Crystal; Symmetry; System; Method; Calculated lowest direct band-gap energy E_dir [eV]; measured
hexagonal MgCsCl3; P63/mmc, No. 194; (11-20)-oriented surface, 7.5 Å film; HSE06@PBE; 6.017; bulk MgCsCl3 (P63/mmc): band gap = 8.5 eV